Computed values

ordered Sn<sub>0.125</sub>Ge<sub>0.4375</sub>Si<sub>0.4375</sub> in Pm by r²SCAN -> lattice constant a 6.934 Å, lattice constant b 3.995 Å, lattice constant c 13.22 Å
FeRh2Pt in P4/mmm, neutral Rh vacancy, 32-atom cell by HSE06 -> density of states within about 0.4 eV of the Fermi level 0.505 states/eV per atom, spin polarisation near the Fermi level 0.86 %, largest spin moment on one atom 3.722 μB
ordered PtS<sub>1.5</sub>Se<sub>0.5</sub> in P2<sub>1</sub>/m, 2D slab, 1 ML by r2SCAN+D3(BJ) -> electron affinity 4.5 eV
(0 1 0)-oriented B<sub>3</sub>C<sub>2</sub>Gd<sub>2</sub> surface in Cmmm, 20.5 Å thick film by HSE06 -> work function 5.2 eV
PdZn<sub>11</sub>Zr in P-1, Pd<sub>Zn</sub><sup>0</sup> center (next to 1 Pd, 9 Zn and 2 Zr), vs. pure elements, 26 atoms/cell by GAM (remark: doubtful: it includes the strain energy of another functional's geometry) -> formation energy -0.5 eV
CdGeP<sub>2</sub> chalcopyrite by PBEsol -> calculated widest gap near the Fermi level 0.798 eV, calculated gap between filled and empty levels 0.798 eV; vs measured: band gap = 1.8 eV
BrCrSe in P3m1, 2D slab, 1 ML by HSEsol -> largest spin moment on one atom 3.219 μB
FeNi<sub>7</sub> in P4/mmm, Fe<sub>Ni</sub><sup>0</sup> center (site 3 of 3), supercell size: 32 atoms, chemical potential limit: Ni-rich by PBEsol -> formation energy 0.0 eV
ordered In<sub>0.5</sub>Ga<sub>0.5</sub>P in P1, Fe<sub>Ga</sub> center (site 1 of 2), 1 out of 8 by PBEsol -> substitution energy 1.8 eV
(1 1 0)-oriented O<sub>4</sub>VW surface in I4<sub>1</sub>md, 9.4 Å thick film by r2SCAN+D3(BJ) -> work function 5.4 eV
As<sub>2</sub>Ga<sub>6</sub>P<sub>3</sub>Sb in Cm, Vac<sub>As</sub><sup>0</sup> center (site 1 of 2), periodic cell with 36 atoms by HSE06 -> calculated gap between filled and empty levels 0.000 eV
Y4GeBi2Te in P2/m, I substituting for Te, 1 in 4 by PET-MAD-S 1.6 (machine-learned potential) -> substitution energy 0.8 eV
Mg2ZnCdS4 in Cm by HSE06 (remark: doubtful: it includes the strain energy of another functional's geometry) -> formation energy -1.2 eV per atom
PtCoO2 in R-3m by AM05+U -> density of states within about 0.4 eV of the Fermi level 0.192 states/eV per atom
ZnInGeN3 in P21, neutral Zn vacancy, 36-atom cell by r²SCAN -> mean outward shift of the defect site's first shell of neighbours 0.170 Å, largest shift of a host atom 0.276 Å
V8Ir in I4/mmm, (110) surface, 18.8 Å film by HSE06 (remark: doubtful: it includes the strain energy of another functional's geometry) -> surface energy 3.1 J/m²